Rh2FeSb (I4/mmm): theory against experiment

### Lattice constant c
| source | value | notes |
|---|---|---|
| GGA-PBE | 7.379 Å | calculated |
| r2SCAN meta-GGA | 7.323 Å | calculated |
| GGA-PBEsol | 7.301 Å | calculated |
| experiment | 7.016 Å | - |
| experiment | 6.96 Å | - |

### Lattice constant a
| source | value | notes |
|---|---|---|
| r2SCAN meta-GGA | 4.03 Å | calculated |
| GGA-PBEsol | 3.986 Å | calculated |
| GGA-PBE | 4.046 Å | calculated |
| experiment | 5.75 Å | tetragonally distorted Heusler, axis of the distorted Heusler cell |
| experiment | 4.067 Å | - |
| experiment | 4.07 Å | - |